DFT results

Q: What does GGA-PBEsol give for LiO (space group P$\bar{6}$m2)?
A: The volume is 8 Å³/atom.
In the lab, LiO (P63/mmc) shows a volume of 8.37 Å³/atom (diffraction).